At the GGA-PBE level, Eu$_{9}$O$_{6}$N$_{2}$Cl$_{2}$ (R$\bar{3}$m, No. 166) shows a cell volume per atom of 19 Å3/atom. At the r²SCAN level, InFeMgS$_{4}$ (P3m1, No. 156) shows a cell volume per atom of 23 Å3/atom. At the r²SCAN+U level, CuNiF5 (C2) shows a cell volume per atom of 11 Å3/atom. At the r²SCAN level, MgLiF$_{3}$ (Pna2$_{1}$, No. 33) shows a cell volume per atom of 10 Å3/atom. According to GGA-PBE, Eu$_{2}$SiS$_{4}$ (Fddd, No. 70) has a cell volume per atom of 26 Å3/atom. Experimentally, Eu2SiS4 (P21/m) has a volume of 23.93 Å³/atom (100 K, diffraction). According to HSEsol, CaSrP$_{2}$Se$_{6}$ (R3, No. 146) has a cell volume per atom of 28 Å3/atom. According to r²SCAN, GaNi$_{3}$Sc$_{3}$Si$_{2}$ (P$\bar{6}$2m, No. 189) has a cell volume per atom of 15 Å3/atom. According to HSE, Ra$_{2}$NaIO$_{6}$ (Fm$\bar{3}$m, No. 225) has a cell volume per atom of 15 Å3/atom. At the r²SCAN level, TaCuS$_{2}$ (R3m, No. 160) shows a cell volume per atom of 16 Å3/atom. According to r²SCAN+U, MgFeCrO4 (Imma) has a cell volume per atom of 10 Å3/atom. According to r²SCAN+U, MoCoNaCl$_{6}$ (P312, No. 149) has a cell volume per atom of 24 Å3/atom. At the r²SCAN level, Rh$_{2}$SrH$_{7}$ (I4/mmm, No. 139) (without spin polarization) shows a cell volume per atom of 10 Å3/atom.